{"formula": "Re2Ni2OsIr", "sg": "P21/m", "xc": "DFT (r2SCAN)", "volume [Å³/atom]": 13.1}
{"formula": "CuGaHgI6", "sg": "C2", "xc": "r2SCAN+rVV10", "volume [Å³/atom]": 41.6}
{"formula": "1T-TaTe2", "sg": "P-3m1", "xc": "r2SCAN+rVV10", "volume [Å³/atom]": 27.3, "experimental value": "TaTe2 (C2/m): volume = 26.32 Å³/atom (diffraction)"}
{"formula": "BaFe2O4", "sg": "Ama2", "xc": "r2SCAN+U", "volume [Å³/atom]": 16.2, "experimental value": "BaFe2O4 (Cmc21): volume = 15.40 Å³/atom (diffraction)"}
{"formula": "LiO3", "sg": "Imm2", "xc": "DFT (r2SCAN)", "volume [Å³/atom]": 9.7, "experimental value": "volume = 9.78 Å³/atom (diffraction)"}
{"formula": "S4Sc2Zn", "sg": "Fd-3m", "xc": "HSEsol", "volume [Å³/atom]": 20.2}
{"formula": "InPbRh4Sm2", "sg": "P4/mmm", "xc": "DFT (PBE)", "volume [Å³/atom]": 19.4}
{"formula": "Eu2Se4Si", "sg": "I-42d", "xc": "r2SCAN+rVV10", "volume [Å³/atom]": 31.3}
{"formula": "CuDyGe2Ir", "sg": "P4/nmm", "xc": "DFT (PBE)", "volume [Å³/atom]": 17.9}
{"formula": "K2P2Pt", "sg": "Cmcm", "xc": "DFT (PBE)", "volume [Å³/atom]": 28.7}
{"formula": "Cs3F2O6TlV2", "sg": "P-3m1", "xc": "r2SCAN+rVV10", "volume [Å³/atom]": 20.6}
{"formula": "Cu2KLiTe2", "sg": "P-3m1", "xc": "r2SCAN+rVV10", "volume [Å³/atom]": 22.7}
{"formula": "BCrO3", "sg": "C2/c", "xc": "DFT (PBE)", "volume [Å³/atom]": 8.2, "experimental value": "BCrO3 (R-3c): volume = 8.59 Å³/atom (diffraction)"}
{"formula": "La2O4SeSi", "sg": "P2/c", "xc": "DFT (PBE)", "volume [Å³/atom]": 16.6}
{"formula": "Cu3AgP8", "sg": "P-1", "xc": "hybrid DFT (HSE06)", "volume [Å³/atom]": 16.9}
{"formula": "RaSrTi2O6", "sg": "Cmc21", "xc": "DFT (r2SCAN)", "volume [Å³/atom]": 14.4}
{"formula": "CrCs4P4Si", "sg": "P2/m", "xc": "r2SCAN+rVV10", "volume [Å³/atom]": 33.0}
{"formula": "Li2SnYb", "sg": "Fm-3m", "xc": "DFT (r2SCAN)", "volume [Å³/atom]": 20.1}
{"formula": "O3Sb2", "sg": "Cmcm", "xc": "DFT (PBE)", "volume [Å³/atom]": 28.7, "experimental value": "O3Sb2 (Fd-3m): volume = 17.34 Å³/atom (diffraction)"}
{"formula": "Ba3O9RaTa2", "sg": "P321", "xc": "DFT (PBEsol)", "volume [Å³/atom]": 17.0}
{"formula": "La2ZnPtO6", "sg": "P21/c", "xc": "DFT (PBE)", "volume [Å³/atom]": 13.0}
{"formula": "KEu2Ta3O10", "sg": "P4/mmm", "xc": "DFT (r2SCAN)", "volume [Å³/atom]": 14.6}
{"formula": "VO", "sg": "Cmcm", "xc": "DFT (r2SCAN)", "volume [Å³/atom]": 9.7, "experimental value": "VO (Fm-3m): volume = 8.74 Å³/atom (diffraction)"}
{"formula": "beta-CW", "xc": "DFT (PBE)", "volume [Å³/atom]": 10.5, "experimental value": "CW (P-6m2): volume = 10.32 Å³/atom (diffraction)"}